Formula & Symmetry & Case & Theory & Remark & Cell volume per atom [A^3/atom] & observed \\
\hline
GaTiO3 & Pm-3m & - & r²SCAN & - & 11.3 & - \\
lithium monosilicide (LiSi) & Fd-3m & - & PBEsol & doubtful & 14.7 & LiSi (I41/a): volume = 15.70 Å³/atom (293 K, diffraction) \\
ZnHgTe2 & P4/mmm & - & MACE-MPA-0 (machine-learned potential) & - & 27.2 & - \\
BaIn2SnO6 & P4/mmm & - & PBEsol & - & 14.2 & - \\
ordered Hf0.5Ti0.5Mo & P2/m & under 6 GPa & r²SCAN & - & 16.5 & - \\
Cs2YAgCl6 & Fm-3m & +1% biaxial strain in the (001) plane & PBEsol & - & 29.8 & - \\
ZrPtSi & F-43m & - & PET-OMat-S+D3(BJ) (machine-learned potential) & - & 18.6 & ZrPtSi (Pnma): volume = 16.17 Å³/atom (295 K, diffraction) \\
ordered Ta1.5Nb1.5Al2 & Amm2 & - & MACE-MPA-0 (machine-learned potential) & - & 17.1 & - \\
HfMoS5 & I4mm & - & PBE & - & 35.1 & - \\
Ba2Pd7Hg3O14 & C2/m & under uniaxial strain of +2.4% in the [001] direction & PET-OMAD-S (machine-learned potential) & - & 13.8 & unstrained Ba2Pd7Hg3O14 (C2/m): volume = 13.79 Å³/atom (diffraction) \\
Sr2ZrTiO6 & Fm-3m & +1% biaxial strain in the (111) plane & r²SCAN & - & 13.2 & - \\
lithium indium ditelluride (LiInTe2) & I4/mcm & - & PET-MAD-S 1.6 (machine-learned potential) & - & 29.6 & - \\
VAu4 & I4/m & +1.2% (110) biaxial strain & LDA & - & 16.2 & - \\
BeZnSe2 & P3m1 & - & PET-OMat-S+D3(BJ) (machine-learned potential) & - & 19.6 & - \\
TiSi3O8 & Immm & - & PBEsol & - & 8.5 & - \\
Be5Zr & P6/mmm & - & PET-OMAD-S (machine-learned potential) & - & 10.2 & - \\